Calculated properties

crystal & symmetry & system & lab value & theory & result \\
\hline
cubic perovskite cesium cadmium fluoride & - & neutral Cd vacancy, 40-atom supercell & - & HSE06+D3(BJ) & calculated energy of the lowest unoccupied state relative to the highest occupied state 0.357 eV; net magnetic moment of the simulation cell (spin only) 2 μB; maximum local spin moment 0.169 μB \\
TiSi2-type titanium digermanide & - & - & - & r²SCAN & mean density of states in a window of roughly ±0.4 eV centred on E_F 0.352 states/eV per atom \\
Cr1 Ru2 Zr1 (110) & P4/mmm & 6.7 Å thin film & - & PBE & mean NN distance 2.606 angstrom; film thickness t from the outermost nuclear positions 4.792 angstrom; minimum interatomic distance 2.510 angstrom \\
yttrium niobate & P2/c & - & YNbO4 (C2/c): volume 12.22 Å³/atom (diffraction) & SevenNet-0 (machine-learned potential) & mean atomic volume 12.7 Å^3/atom \\
orthorhombic germanium selenide & - & atomically thin sheet, number of layers: 2 & GeSe (Pnma): band gap 1.26 eV (nanostructure, 4 layers, diffuse reflectance) & rev-vdW-DF2 & calculated bandgap 0.99 eV \\
TiTaAl4 & Amm2 & - & - & PBE & mean atomic volume 16.0 Å^3/atom \\
Ca2AsCl & P3m1 & neutral Ca vacancy (4-fold site), under +1.5% of biaxial strain in the (0001) plane (on the ordered crystal's own axes), 36-atom cell & - & PBE+D4 & maximum local spin moment 0.515 μB \\
Ag2 Cu1 Sn1 & Pmm2 & Au substitutional on Cu, 12.5% Au doping & - & PBE+D3 & mean density of states in a window of roughly ±0.4 eV centred on E_F 0.265 states/eV per atom \\